First-principles data

When InGeTe2 [R-3m] is calculated with r²SCAN+rVV10, the plasma frequency along a is 5.00 eV, the plasma frequency along b is 5.00 eV, the plasma frequency along c is 5.27 eV and the highest plasma frequency of any direction is 5.27 eV.
When the (001) surface of NbO<sub>6</sub>TeTl [No. 46] is calculated with r2SCAN, the surface energy is 0.91 J/m2.
When zirconium silicon selenide [No. 129] is calculated with r²SCAN+rVV10, the calculated band gap is 0.00 eV.
When BaPt6P2 [Pa-3] is calculated with r2SCAN, the shear modulus is 52 GPa and the Young's modulus is 143 GPa.
We ran HSE06 on Au<sub>2</sub>Ca<sub>5</sub>N<sub>4</sub> [No. 130] (carriers: electrons) and found that its electron mass in HSE06 without spin-orbit coupling, in the lightest direction is 0.70 mₑ, its electron mass in HSE06 without spin-orbit coupling, in the heaviest direction is 3.60 mₑ, its assured density-of-states mass of the electrons in HSE06 without spin-orbit coupling is 1.61 mₑ, its complexity factor of the electrons in HSE06 without spin-orbit coupling is 2.2, its assured complexity factor of the electrons in HSE06 without spin-orbit coupling is 2.2 and its least vertical distance from the electrons' band to the next, near its edge, in HSE06 without spin-orbit coupling is 0.00 eV.
When Ba<sub>4</sub>Bi<sub>3</sub>KO [No. 140] is calculated with r²SCANh (remark: without LO-TO splitting), the highest zone-center phonon frequency is 293 cm-1.
When OSeZr [No. 198] is calculated with Boltzmann equation in r²SCAN, the share of the lattice thermal conductivity that is tunnelling between modes at 300 K by the Boltzmann equation in r2SCAN is 1.58 %, the ratio of the best direction's lattice thermal conductivity to the worst's at 300 K by the Boltzmann equation in r2SCAN is 1.00, the lattice thermal conductivity in its worst direction at 300 K by the Boltzmann equation in r2SCAN is 8.09 W/(m K), the mean width of the phonons, as a share of their frequency, at 300 K by the Boltzmann equation in r2SCAN is 0.65 % and the mean lattice thermal conductivity in r2SCAN at 300 K is 8.1 W/(m K).
We ran r²SCAN, with independent particles on As<sub>3</sub>Ca<sub>2</sub>Pt<sub>6</sub> [No. 189] and found that its film's extinction coefficient k at 365 nm is 2.43 and its film's refractive index n at 365 nm is 2.00.
We ran Boltzmann equation in r²SCAN on CaGe<sub>3</sub>O<sub>13</sub>Sc<sub>4</sub> [No. 173] and found that its share of the lattice thermal conductivity that is tunnelling between modes at 300 K by the Boltzmann equation in r2SCAN is 36.32 %, its ratio of the best direction's lattice thermal conductivity to the worst's at 300 K by the Boltzmann equation in r2SCAN is 1.88, its lattice thermal conductivity in its worst direction at 300 K by the Boltzmann equation in r2SCAN is 1.85 W/(m K), its mean width of the phonons, as a share of their frequency, at 300 K by the Boltzmann equation in r2SCAN is 2.96 % and its mean lattice thermal conductivity in r2SCAN at 300 K is 2.39 W/(m K).
When hexagonal GaO<sub>3</sub>Y [No. 185] is calculated with r²SCAN with independent particles and HSE06's gap, where absorption reaches 1 per μm, the photon energy at which absorption reaches 1 per μm is 5.00 eV.
We ran HSE06 on Cu2ZnSiSeS3 [Cm] and found that its highest vibration at Γ, without the longitudinal shift, in HSE06 is 506 cm⁻¹, its strength of the strongest infrared line in HSE06 is 537 km/mol per formula unit, its strength per volume of all the infrared lines in HSE06 is 14.08 km/mol per Å³ and its share of the strongest infrared line in the strength of all, in HSE06 is 25 %.
Experiment gives AgGaTe2 (I-42d) a volume of 29.51 Å³/atom (diffraction). When chalcopyrite silver gallium telluride is calculated with HSE06+D3, the volume is 29.2 Å³/atom.
When GaNY<sub>3</sub> [No. 221] is calculated with r2SCAN, the least plasma energy over polarisations is 3.25 eV, the ratio of the second-greatest to the greatest of the three principal plasma energies is 1, the share of sunlight that a flat surface absorbs is 51 %, the transmittance of daylight through a film 10 nm thick is 23 %, the plasmonic quality −ε1/ε2 at 633 nm is 0.00 and the reflectance at 633 nm is 59 %.
We ran r2SCAN on Mg<sub>3</sub>S<sub>2</sub>Se [No. 15] and found that its volume is 18.5 Å³/atom.
We ran r2SCAN on sodium triniobate [No. 14] and found that its bulk modulus is 107 GPa.
We ran Eliashberg theory (on r²SCAN's linear response, with PBEsol's spin-orbit correction) on AsSe<sub>4</sub>Te [No. 12] and found that its Sommerfeld coefficient γ in r2SCAN, with any correction for spin-orbit coupling is 11.15 mJ/(mol K²), its superconducting temperature by anisotropic Eliashberg theory in r2SCAN, with any correction for spin-orbit coupling is 1.8 K, its electron-phonon coupling λ is 0.59, its superconducting temperature by isotropic Eliashberg theory is 1.3 K, its London penetration depth without defects in r2SCAN, with any correction for spin-orbit coupling is 84 nm and its coherence length without defects in r2SCAN, with any correction for spin-orbit coupling is 272 nm.
We ran r²SCAN with the gap of HSE06, with independent particles on O<sub>7</sub>Sc<sub>2</sub>Ti<sub>2</sub> [No. 227] and found that its film's extinction coefficient k at 365 nm is 0.00 and its film's refractive index n at 365 nm is 2.52.
We ran r²SCAN+rVV10 on KCu2Se2 [I4/mmm] and found that its net magnetic moment is 0.00 μB/atom.
We ran AMSET without the carriers' screening of phonons (r²SCAN's bands fitted to HSE06's, with spin-orbit coupling) on ordered InSb<sub>0.5</sub>P<sub>0.5</sub> [No. 122] and found that its Seebeck coefficient with 10¹⁹ electrons per cm³ at 600 K by AMSET is -79 μV/K, its rate at which polar phonons scatter electrons in the pure crystal at 600 K is 12.7 per ps and its share of polar phonons in the pure crystal's scattering of electrons at 600 K is 92 %.
When Cd<sub>2</sub>CuGaTe<sub>4</sub> [No. 121] is calculated with Boltzmann equation in the hybrid HSE06, the share of the lattice thermal conductivity that is tunnelling between modes at 300 K by the Boltzmann equation in HSE06 is 2.22 %, the ratio of the best direction's lattice thermal conductivity to the worst's at 300 K by the Boltzmann equation in HSE06 is 1.02, the lattice thermal conductivity in its worst direction at 300 K by the Boltzmann equation in HSE06 is 4.19 W/(m K), the mean width of the phonons, as a share of their frequency, at 300 K by the Boltzmann equation in HSE06 is 1.67 % and the mean lattice thermal conductivity in HSE06 at 300 K is 4.2 W/(m K).
We ran r2SCAN on Sc5GeTe5 [C2/m] and found that its width of the clear window above the lowest plasmon is 0.08 eV, its width of the hyperbolic range of photon energy is 0.00 eV, its chroma C* is 1, its lightness L* is 69, its redness a* is -1 and its yellowness b* is -1.
When ordered Ga<sub>0.875</sub>Al<sub>0.125</sub>As [No. 216] is calculated with HSE06, the calculated band gap is 1.41 eV.
We ran r2SCAN on Al<sub>3</sub>Co<sub>5</sub> [No. 123] and found that its shear modulus is 113 GPa and its Young's modulus is 282 GPa.
We ran r2SCAN on CaCl2-type platinum dioxide and found that its volume is 10.7 Å³/atom.
We ran r2SCAN on the (100) surface of In<sub>3</sub>Si<sub>23</sub> [No. 223] and found that its surface energy is 1.02 J/m2.
When Ba<sub>4</sub>Bi<sub>4</sub>In [No. 218] is calculated with r2SCAN, the net magnetic moment is 0.00 μB/atom.
When the (110) surface of Nb<sub>6</sub>Si<sub>5</sub> [No. 72] is calculated with r2SCAN, the surface energy is 2.11 J/m2.
We ran r²SCAN, with independent particles on C15 terbium dialuminide and found that its film's extinction coefficient k at 193 nm is 2.37 and its film's refractive index n at 193 nm is 0.77.
When Na5Ag2Tl5 [R-3m] is calculated with r2SCAN, the formation energy is -0.09 eV/atom.
We ran r2SCAN on MgNi<sub>4</sub>Pt [No. 216] and found that its largest atomic moment is 0.60 μB, its magnetisation is 0.37 T, its size of the spin polarisation at Fermi level is 65 % and its lead of parallel spins over the best other order is 12 meV per magnetic atom.
We ran AMSET without the carriers' screening of phonons (r²SCAN's bands fitted to HSE06's, with spin-orbit coupling) on AgInMg<sub>2</sub>S<sub>4</sub> [No. 31] (temperature: 600, bands: hse06, carriers: electrons, doping: 19) and found that its mobility of electrons at 600 K by AMSET is 50 cm²/(V s), its mobility of electrons at 600 K by AMSET along the second-best axis is 51 cm²/(V s), its share of polar phonons in the pure crystal's scattering of electrons at 600 K is 94 %, its rate at which polar phonons scatter electrons in the pure crystal at 600 K is 123.6 per ps, its mobility with 10¹⁹ electrons per cm³ at 600 K by AMSET is 39 cm²/(V s) and its conductivity with 10¹⁹ electrons per cm³ at 600 K by AMSET is 62 S/cm.
When potassium strontium vanadate [No. 62] is calculated with r²SCAN+rVV10, the formation energy is -2.92 eV/atom.